{"compound": "BaPo2", "space_group": "P42/mnm", "method": "r²SCAN", "formation energy from the elements [eV atom⁻¹]": -0.81}
{"compound": "In7Zr2Se6Cl9", "space_group": "P-6", "method": "derived from a calculation of effective masses (r²SCAN on HSE06+D3's structure, without spin-orbit coupling)", "average intralayer effective mass of electrons at the r²SCAN level [mₑ]": 1.00}
{"compound": "TaNbS2Cl2", "space_group": "Pm", "method": "vdW-DF-cx", "net magnetic moment μ [Bohr magnetons per atom]": 0.00}
{"compound": "wurtzite AlN", "space_group": "P63mc", "method": "r²SCAN", "average volume per atom [Å³ per atom]": 10.4, "measured": "volume = 10.43 Å³/atom (diffraction)"}
{"compound": "LiCa4(BO3)3", "space_group": "Cc", "method": "r²SCAN", "volumetric mass density [g/cm3]": 2.92, "energy relative to the most stable decomposition products [meV per atom]": 29, "cohesive energy [eV atom⁻¹]": 6.20}
{"compound": "InAlO3", "space_group": "R3c", "method": "r²SCAN", "formation energy from the elements [eV atom⁻¹]": -2.52}
{"compound": "Cs3S4I9", "space_group": "P2", "system": "gap: HSE06, wavelength: 589, thickness: 500", "method": "r²SCAN+rVV10 with independent particles and HSE06's gap", "spread in the absorption edge across light polarizations [eV]": 0.40, "absorption coefficient at 589 nm [per μm]": 0.00, "theoretical maximum solar cell efficiency for a film 500 nm thick [%]": 8.9, "high-frequency dielectric constant ε∞ in the independent-particle approximation": 4.66}
{"compound": "SrRe2O8", "space_group": "P4/nnc", "method": "r²SCAN", "high-frequency dielectric constant": 2.46, "lowest zone-center optical phonon frequency [1/cm]": 52, "maximum zone-center phonon frequency with LO-TO splitting [1/cm]": 1022}